First-principles data

According to DFT-PBEsol, orthorhombic CrGa$_4$ [Immm, No. 71] (remark: not the ground state; doubtful) has a lattice constant a of 4.208 Å.
According to PET-MAD-S 1.6 (machine-learned potential), vacancy-ordered double perovskite Cs$_2$SnI$_6$ (remark: without LO-TO splitting) has a top optical phonon of 158 cm-1.
At the GLLB-SC level, monoclinic Ga$_4$SbP$_3$As$_2$ [Cm, No. 8] (+2% biaxial strain in the (001) plane, other dimensions held) shows a computed smallest direct gap of 0.919 eV.
According to DFT-r2SCAN, zinc blende AlAs [F$\bar{4}$3m, No. 216] has a longitudinal speed of sound in a polycrystal of 6.061 km/s, a transverse speed of sound in a polycrystal of 3.486 km/s and an elastic Debye temperature of 406.1 K. In the lab, AlAs (F-43m) shows a longitudinal speed of sound of 5.7 km/s (approximate, derived from GaAs/AlAs superlattice line frequencies with elastic model, along growth axis, Raman folded acoustic phonons) and a Debye temperature of 417 K (sphalerite).
According to LDA (VWN), rhombohedral LaOF [R-3m] has a computed smallest direct gap of 4.165 eV.
At the DFT-PBE level, BaCrSTe [Pmm2] shows a net moment of 1.00 μB/atom.
According to DFT-PBE, low-temperature 2H-BaMnO$_3$ (+1% uniaxial strain along [0001], other dimensions held) has a largest spin moment on one atom of 2.671 μB. In experiments on BaMnO3 (P63cm), the ordered moment is 1.31 μB (for Mn, at 1.7 K, by neutron diffraction, on a powder).
At the PBE+D2 level, Sc2Ge2S5 [P-3m1] shows a hole mass (harmonic mean over directions) of 0.573 m_e.
According to DFT-PBEsol, tetragonal SeO$_2$ [P4$_1$2$_1$2, No. 92] has a density of 4.383 g/cm³, a mean distance to the nearest neighbour of 1.701 Å, a lattice constant a of 4.909 Å, a lattice constant c of 6.976 Å and a mean distance from the Se site to its 4 nearest neighbours of 1.913 Å. In experiments on SeO2 (downeyite, P42/mbc), the density is 4.15 g/cm³.
At the DFT-r2SCAN level, monoclinic ZrGeSi$_2$O$_8$ [P2/m, No. 10] (+2% biaxial strain in the (100) plane, other dimensions held) shows a computed smallest direct gap of 1.980 eV.
At the PET-OMat-S+D3(BJ) (machine-learned potential) level, WMoSSe3 [Cm] shows a volume of 19.2 Å³/atom.
At the DFT-PBEsol level, YSc2In2N5 [Imm2] (-2% biaxial strain in the (001) plane) shows a hole mass (harmonic mean over directions) of 0.364 m_e.
According to rev-vdW-DF2, hexagonal AlTiGeN [P$\bar{6}$m2, No. 187] (-3% biaxial strain in the (0001) plane) has a lattice constant a of 2.977 Å, a lattice constant c of 16.30 Å, a density of 4.288 g/cm³, a mean distance to the nearest neighbour of 2.363 Å, a shortest distance from Al to its first shell of neighbours of 2.797 Å and a longest distance from Al to its first shell of neighbours of 2.977 Å.
At the DFT-PBE level, MgZnO2 [Cmmm] (+1.6% biaxial strain in the (001) plane) shows a computed band gap of 1.93 eV. In the lab, Mg0.5Zn0.5O (alloy) shows a band gap of 4.5 eV (film).
At the r²SCAN+D3(BJ) level, orthorhombic NbW$_2$MoS$_8$ [Pmm2, No. 25] (+2% biaxial strain in the (010) plane) shows a lattice constant a of 3.277 Å, a lattice constant b of 12.13 Å, a lattice constant c of 5.679 Å, a density of 5.982 g/cm³, a mean distance to the nearest neighbour of 2.425 Å and a shortest distance from S to its first shell of neighbours of 2.414 Å.
At the DFT-PBE level, cubic SrCaZrTiO$_6$ [F$\bar{4}$3m, No. 216] shows a volume of 13.1 Å³/atom.
At the HSE06@PBE level, monoclinic ordered W$_{0.5}$Mo$_{0.5}$O$_3$ [Pc, No. 7] (+1.2% shear strain between [001] and [010]) shows a computed smallest direct gap of 3.451 eV.
According to PET-OMAD-S (machine-learned potential), orthorhombic CsScSeTe [Fmmm, No. 69] has a lowest optical phonon at the zone centre (negative if imaginary) of 41.36 cm⁻¹.
According to DFT-PBEsol, tetragonal Ca$_2$Ir$_2$O$_5$ [P4/mmm, No. 123] has a volume of 12.9 Å³/atom.
According to DFT-PBEsol, trigonal W$_2$MoO$_9$ [P$\bar{3}$m1, No. 164] has a lattice constant a of 5.378 Å, a lattice constant c of 6.584 Å, a density of 6.119 g/cm³, a mean distance to the nearest neighbour of 1.899 Å, a shortest distance from W to its first shell of neighbours of 1.904 Å and a longest distance from W to its first shell of neighbours of 1.904 Å.
At the mBJ level, orthorhombic Sn$_3$GeSi$_2$N$_8$ [Imm2, No. 44] shows a mean electron mass of 0.23 m_e.
At the PW91 level, orthorhombic Cs$_2$Sn$_2$Cl$_3$Br$_3$ [Pmmm, No. 47] (remark: doubtful: it includes the strain energy of another functional's geometry) shows an energy relative to the P-4m2 order of -2.891 meV/atom.
At the DFT-r2SCAN level, tetragonal SnZn$_3$Fe$_8$O$_{16}$ [P$\bar{4}$m2, No. 115] shows a largest spin moment on one atom of 4.090 μB.
At the MACE-MPA-0 (machine-learned potential) level, B2 LiAu (+1% biaxial strain in the (111) plane) shows an energy relative to the unstrained cell of 1.164 meV/atom and a mean in-plane stress, positive in tension of 1.188 GPa.